Simulation summary

formula  symmetry  case  method  result  observed
Sn2Te5  No. 12  -  rev-vdW-DF2  E_form -0.09 eV/atom  -
PdAgO2  No. 10  -  r2SCAN+rVV10  ρ 7.90 g cm⁻³; energy relative to competing phases 8 meV/atom; crystal binding energy relative to isolated atoms 3.77 eV/atom  -
NiO(OH)  Cm  -  r2SCAN+U+rVV10  magnetization M 0.25 Bohr magnetons per atom  -
Mn8Co  I4/mmm  -  r2SCAN+DMFT at 600 K with a fixed double counting, paramagnetic  paramagnetic DMFT band gap 0.0 eV; highest DMFT-calculated instantaneous local moment along the quantization axis 3.44 μB; largest long-lived local moment along one axis in paramagnetic DMFT 3.17 μB  -
LiGeBO4  I-4  -  the RPA on the bulk modulus (on r2SCAN's orbitals)  B_RPA 109 GPa  -
Rh  Fm-3m  (110) surface  r2SCAN  E_vac − EF 4.49 eV  work function = 4.8 eV ((110) face)
GaBiO3  No. 62  spin-unpolarized  r2SCAN+U  V/N 11.7 Å³ per atom  -
La2SnS5  Pbam  -  r2SCAN+rVV10  shear modulus of elasticity 40 GPa; E 104 GPa  -
Be2MgH6  No. 15  -  r2SCAN+rVV10  V/N 8.6 Å³ per atom  -
BiLiCs2F6(111)  No. 225  -  r2SCAN  IP 5.74 eV  -
NbTi2Si(210)  No. 86  -  PBEsol  E_vac − EF 4.24 eV  -
RuCa3O6  No. 14  -  r2SCAN  E_form -2.42 eV/atom  -
Sn5Se6(131)  No. 12  -  r2SCAN+rVV10  surface energy σ 0.33 J/m2  -
AlNaPH(0001)  No. 156  -  r2SCAN  surface energy σ 0.51 J/m2  -
K2TeI6  P21/c  -  HSE06  computed smallest direct gap 2.43 eV  -
Ag4Sb2O5  Pnna  -  r2SCAN  shear modulus of elasticity 17 GPa; E 44 GPa  -